Calculated properties

[PBEsol] SnGeSSe, atomically thin sheet (remark: doubtful): EA = 3.87 eV
[HSE03] CoF2 (space group P42/mnm): computed direct band gap = 4.743 eV, highest spin magnetic moment among all atomic sites = 2.781 Bohr magnetons [measured: ordered moment = 2.57 μB (for Co, at a low temperature)]